Calculated properties

1. LiSnAs (lithium tin arsenide) (space group P6$_3$mc): r²SCAN+rVV10 shear modulus 15 GPa, Young's modulus 39 GPa
2. CrUO$_4$ (chromium uranium oxide) (space group Pbcn): r²SCAN shear modulus 73 GPa, Young's modulus 194 GPa
3. CuCd$_2$InSe$_4$ (copper cadmium indium selenide) (space group Cm): r²SCAN+rVV10 shear modulus 17 GPa, Young's modulus 47 GPa
4. Ni$_7$GaAs$_2$ (nickel gallium arsenide) (space group I4/mmm): r²SCAN shear modulus 69 GPa, Young's modulus 184 GPa
5. La$_3$SiN (space group Pnma): GGA-PBEsol shear modulus 23 GPa, Young's modulus 62 GPa
6. AgZn$_3$GaS$_5$ (silver zinc gallium sulfide) (space group P1): r²SCAN+rVV10 shear modulus 29 GPa, Young's modulus 77 GPa
7. RbScO$_2$ (rubidium scandium oxide) (space group P6$_3$/mmc): r²SCAN shear modulus 63 GPa, Young's modulus 158 GPa
8. La3Ni3Zn (space group Cmcm): r²SCAN shear modulus 8 GPa, Young's modulus 22 GPa
9. Bi$_2$Ge$_3$Te$_6$ (space group R3m): r²SCAN+rVV10 shear modulus 21 GPa, Young's modulus 52 GPa
10. intermetallic V$_3$Ni$_7$ (space group C2/m): r²SCAN shear modulus 101 GPa, Young's modulus 264 GPa
11. Ag$_2$MgGeS$_4$ (space group P-42m): r²SCAN shear modulus 18 GPa, Young's modulus 48 GPa
12. tiemannite (HgSe): GGA-PBEsol shear modulus 14 GPa, Young's modulus 40 GPa [lab value: shear modulus 14.8 GPa (isotropic average of measured elastic constants)]
13. Sc$_3$Sb$_2$Se (space group P-3m1): r²SCAN+rVV10 shear modulus 48 GPa, Young's modulus 118 GPa
14. In3AsSe2 (space group I4/mmm): r²SCAN+rVV10 shear modulus 32 GPa, Young's modulus 82 GPa
15. Al$_9$Si$_2$O$_{16}$(BO$_3$) (space group Cm): r²SCAN shear modulus 87 GPa, Young's modulus 224 GPa
16. sulvanite Cu$_3$NbSe$_4$ (space group P-43m): r²SCAN shear modulus 25 GPa, Young's modulus 61 GPa
17. BaTiF6 (space group Fm-3m): r²SCAN+U+rVV10 shear modulus 15 GPa, Young's modulus 40 GPa
18. Sc$_2$In$_4$O$_9$ (scandium indium oxide) (space group P-3c1): r²SCAN+rVV10 shear modulus 73 GPa, Young's modulus 193 GPa
19. SnSe$_2$ (tin selenide) (space group P2$_1$/c): r²SCAN+rVV10 shear modulus 7 GPa, Young's modulus 17 GPa
20. BiRuTe (bismuth ruthenium telluride) (space group P2$_1$/c): r²SCAN+rVV10 shear modulus 71 GPa, Young's modulus 176 GPa
21. pyrochlore Ho$_2$Ge$_2$O$_7$: r²SCAN shear modulus 128 GPa, Young's modulus 323 GPa
22. intermetallic Ti$_2$Nb$_3$Mo$_4$ (space group I4/mmm): r²SCAN shear modulus 21 GPa, Young's modulus 61 GPa
23. intermetallic Sr$_4$Cd$_3$Tl (space group I4/mmm): r²SCAN shear modulus 18 GPa, Young's modulus 45 GPa
24. BiMnAlO$_5$ (bismuth manganese aluminum oxide) (space group Pbam): r²SCAN+U shear modulus 92 GPa, Young's modulus 236 GPa
25. LiMgP (lithium magnesium phosphide) (space group P-43m): r²SCAN shear modulus 43 GPa, Young's modulus 100 GPa
26. intermetallic PtAg (space group P-6m2): r²SCAN+rVV10 shear modulus 63 GPa, Young's modulus 171 GPa
27. intermetallic ZrMoAl$_6$ (space group P4/mmm): r²SCAN shear modulus 99 GPa, Young's modulus 236 GPa
28. Ni (space group Fm-3m): r²SCAN shear modulus 110 GPa, Young's modulus 283 GPa [lab value: shear modulus 85.8 GPa, Young's modulus 207 GPa]
29. Cd$_3$MnTe$_4$ (cadmium manganese telluride) (space group Pmm2): r²SCAN shear modulus 14 GPa, Young's modulus 37 GPa
30. URuSb$_2$ (uranium ruthenium antimonide) (space group P4/nmm): r²SCAN shear modulus 57 GPa, Young's modulus 139 GPa
31. intermetallic Sc$_3$Ir$_2$In$_3$ (space group P-62m): r²SCAN shear modulus 49 GPa, Young's modulus 129 GPa
32. intermetallic Mg$_2$RhAg (space group P4/mmm): r²SCAN shear modulus 42 GPa, Young's modulus 110 GPa